Simulation summary

Crystal, Space group, System, Theory, Calculated band gap [eV], lab value
AlIn4P2Sb3, R3m, on the lattice of In4AlAs2Sb3, PBE, 0.00, -
HfSSe, P2/m, "+2.25% biaxial strain in the (100) plane, other dimensions held", HSE06, 1.32, -
InSbSe2Te, R3m, on the lattice of BiSbSe2Te, GW (G₀W₀@PBE), 0.67, -
Mg6S4SeTe, P3m1, -, HSE06+D3(BJ)-ATM, 2.10, -
tetragonal perovskite barium titanium oxide, -, +1% uniaxial strain along [100], HSE06, 3.25, BaTiO3 (P4mm): band gap = 3.2 eV (undoped)
MgPbSSe, P4/mmm, on the lattice of PbCdSSe, rev-vdW-DF2, 0.00, -
rutile WO2, P42/mnm, -2.4% biaxial strain in the (001) plane, LDA, 0.00, -
Al2PAs, P-4m2, -, HSE06, 2.06, -
Al2GaInAs2Sb2, Fmm2, -, HSE06@PBE, 0.72, -
Ni2PdPtGe4, Pm, "+2.25% biaxial strain in the (001) plane, other dimensions held", PBEsol, 0.00, -
CdSnO3, R32, +1.5% biaxial strain in the (0001) plane, HSE06, 1.98, unstrained CdSnO3 (Pnma): optical gap = 3.0 eV (at an unstated temperature)
Al2GaIn2P5, Cm, -1% biaxial strain in the (010) plane, HSE06@PBE, 2.31, -